Computed values

r2SCAN gives cubic Laves phase Co₂Ta a spin moment of Co of 1.51 μB. r²SCAN+rVV10 gives Co3S4 in Fd-3m a spin moment of Co of 1.95 μB. HSE06 gives Co2MnGe in Fm-3m a spin moment of Co of 1.69 μB and a spin moment of Mn of 3.87 μB. Experiment gives Co2MnGe (Fm-3m) an ordered moment of 0.93 μB (for Co, XMCD) and an ordered moment of 3.25 μB (for Mn, XMCD). HSEsol gives Pt₃Co in Pm3̄m a spin moment of Co of 2.48 μB and a spin moment of Pt of 0.32 μB. In the lab, it shows an ordered moment of 1.64 μB (Cu3Au type, for Co, atomically ordered) and an ordered moment of 0.26 μB (L1_2 ordered, for Pt, bulk, chemically ordered, polarized neutron scattering).